| Compound | Symmetry | Case | Method | Remark | Result | measured |
|---|---|---|---|---|---|---|
| magnesium metasilicate ilmenite | - | - | BLYP | - | electron effective mass m* 0.40 m₀ | - |
| A15 Nb₃Sb | - | under an applied pressure of 3 GPa | WC | - | V/N 17.7 Å³/atom | Nb3Sb (Pm-3n) at ambient pressure: volume = 18.24 Å³/atom (diffraction) |
| diamond (carbon) | - | - | PET-OMAD-S+D3(BJ) (machine-learned potential) | - | V/N 5.6 Å³/atom | volume = 5.67 Å³/atom (diffraction) |
| anduoite (ruthenium diarsenide) | - | - | PBEsol | - | lowest zone-center optical phonon frequency (negative if imaginary) 128.6 cm⁻¹; Tr(κL)/3 at 300 K 35.68 W/(m K); isotropic average of the lattice thermal conductivity tensor at 300 K in the absence of isotopic disorder 38.14 W/(m K) | thermal conductivity = 16 W/(m K) (polycrystal, 295 K, laser flash) |
| MgAgAs-type ScAuSn | - | - | PBEsol | - | bulk modulus 102 GPa | - |
| sphalerite-type cadmium(II) telluride | - | under an applied pressure of 2 GPa | PBEsol | - | Tr(κL)/3 at 300 K 4.948 W/(m K); isotropic average of the lattice thermal conductivity tensor at 300 K in the absence of isotopic disorder 5.060 W/(m K) | CdTe (sphalerite, F-43m) at ambient pressure: thermal conductivity = 5.85 W/(m K) (300 K) |
| rock-salt barium monotelluride | Fm3̄m | -1.5% strain applied along the [110] axis | rSCAN | - | V/N 44.0 Å³/atom | unstrained BaTe (Fm-3m): volume = 42.62 Å³/atom (diffraction) |
| Co₂ZrSi₂ | I4/mmm | under an applied pressure of 10 GPa | PET-OMAD-S (machine-learned potential) | - | V/N 12.5 Å³/atom | - |
| rock-salt zirconium(IV) carbide | - | - | PBE | - | elastic modulus C44 153.9 GPa; Voigt-Reuss-Hill Poisson ratio ν_VRH 0.205; longitudinal acoustic velocity (polycrystalline average) 8.194 km/s; speed of sound (shear waves, polycrystal) 4.991 km/s; Debye temperature from elastic constants 697.3 K | C44 = 160 GPa (roughly, at room temperature, from phonon dispersion curves), Poisson's ratio = 0.2 (single crystal, 298 K), longitudinal speed of sound = 8.24 km/s (298 K), Debye temperature = 617 K (NaCl type, 298 K, diffraction, X-ray Debye-Waller factors) |
| α-germanium(II) telluride | R3m | - | PBE | - | V/N 27.9 Å³/atom | GeTe (Fm-3m): volume = 27.16 Å³/atom (diffraction) |
| AlB2-type zirconium boride | - | under biaxial strain of -0.5% in the (101̄0) plane | r²SCAN | - | V/N 10.2 Å³/atom | unstrained ZrB2 (P6/mmm): volume = 10.18 Å³/atom (diffraction) |
| columbium (Nb) | Im3̄m | -1% strain applied along the [110] axis | PET-OMAD-S (machine-learned potential) | - | strain energy 0.304 meV atom⁻¹; uniaxial stress σ (positive in tension) -0.543 GPa | - |
| OsSe2 | Pa-3 | - | PBEsol | - | bulk modulus 182 GPa | - |
| NbMo | Pm3̄m | - | PBEsol | - | electronic density of states near the Fermi level (within about 0.2 eV) 0.576 states/eV per atom; mean magnitude of the group velocity on the Fermi surface 8.615 10⁵ m/s; polycrystalline shear modulus in the Voigt-Reuss-Hill approximation 87.13 GPa; polycrystalline Young's modulus (Hill) 232.4 GPa; ħω_p (directional average) 8.505 eV; ρ × λ (directional average) 6.227 10⁻¹⁶ Ω m² | - |
| hexagonal La2O3 | P-3m1 | - | PBEsol | - | length of lattice vector a 3.905 Å; lattice constant c 6.036 Å; theoretical density 6.789 g/cm³; mean distance to the closest neighbouring atom 2.418 Å | a = 3.94, c = 6.14 Å (D5_2 type), density = 6.51 g/cm³ (theoretical full density) |
| VNb3N4 | P-6m2 | - | PET-OMAD-S (machine-learned potential) | - | V/N 10.1 Å³/atom | - |
| fcc iridium | - | - | LDA | - | V/N 13.7 Å³/atom | volume = 14.15 Å³/atom (diffraction) |
| AlB2-type niobium diboride | - | under an applied pressure of 2 GPa | LAK | - | theoretical E_gap 0.00 eV | NbB2 (P6/mmm) at ambient pressure: band gap = 0 eV (a metal, no gap) |
| zirconium(III) nitride (ZrN) | P6₃/mmc | - | PET-OMat-S (machine-learned potential) | - | lowest zone-center optical phonon frequency (negative if imaginary) 167.1 cm⁻¹ | - |
| NaNbS₂ | P6₃/mmc | -1% strain applied along the [0001] axis | PBEsol | without LO-TO splitting | ω_max(Γ) 421 cm⁻¹ | - |
| InAl₂P₂As | I4̄m2 | - | GFN1-xTB (tight binding) | - | elastic modulus C44 37.65 GPa; Voigt-Reuss-Hill Poisson ratio ν_VRH 0.323; Vickers hardness (empirical model) 4.142 GPa; longitudinal acoustic velocity (polycrystalline average) 5.330 km/s; speed of sound (shear waves, polycrystal) 2.724 km/s; Debye temperature from elastic constants 320.0 K | - |
| caesium hexachlorogermanate (Cs₂GeCl₆) | Fm3̄m | - | HSE06@PBE | - | theoretical E_gap 3.52 eV | - |
| carborundum (SiC) | Imm2 | - | PBEsol | - | polycrystalline shear modulus in the Voigt-Reuss-Hill approximation 130.7 GPa; polycrystalline Young's modulus (Hill) 319.4 GPa; Voigt-Reuss-Hill Poisson ratio ν_VRH 0.222; longitudinal acoustic velocity (polycrystalline average) 11.11 km/s; speed of sound (shear waves, polycrystal) 6.645 km/s | SiC (phase not stated): shear modulus = 181 GPa (ceramic, 99.99% pure), longitudinal speed of sound = 12 km/s (ceramic, 298 K, hot-pressed), transverse speed of sound = 7.27 km/s (approximate); SiC (α, P63mc): Young's modulus = 430 GPa (ceramic, extrapolated to zero porosity); SiC (α, wurtzite, P63mc): Poisson's ratio = 0.16 |
| α-elemental tin | - | -2% strain applied along the [111] axis | revPBE+SOC | - | electronic density of states near the Fermi level (within about 0.2 eV) 0.063 states/eV per atom | - |
| WV₂Ru | Fm3̄m | - | PBE | - | V/N 14.1 Å³/atom | - |
| germanium carbide (GeC) | R3̄m | under biaxial strain of -1.2% in the (0001) plane | PBEsol | - | polycrystalline shear modulus in the Voigt-Reuss-Hill approximation 136.8 GPa; polycrystalline Young's modulus (Hill) 327.3 GPa; elastic modulus C11 414.1 GPa; elastic modulus C12 88.30 GPa; elastic modulus C13 43.53 GPa | - |
| Cd2ZnSe3 | I-4m2 | - | PBEsol | - | polycrystalline shear modulus in the Voigt-Reuss-Hill approximation 18.49 GPa; polycrystalline Young's modulus (Hill) 49.97 GPa; elastic modulus C11 85.60 GPa; elastic modulus C12 32.45 GPa; elastic modulus C13 48.92 GPa | - |
| BAlP2 | P-4m2 | - | PBEsol | without LO-TO splitting | ω_max(Γ) 666 cm⁻¹ | - |
| Sn2CuIn | P-6m2 | - | PBEsol | doubtful | mean magnitude of the group velocity on the Fermi surface 10.62 10⁵ m/s | - |
| Sc₂GaN₃ | I4/mmm | - | PBEsol | - | V/N 10.7 Å³/atom | - |
| zinc monoxide (ZnO) | F4̄3m | - | PBE | - | E_form -1.41 eV per atom | ZnO (zincite, P63mc): formation enthalpy = -348.3 kJ/mol (298 K) |
| SrAgP | P6₃/mmc | - | HSE06@PBE | - | theoretical min. direct gap 1.071 eV | - |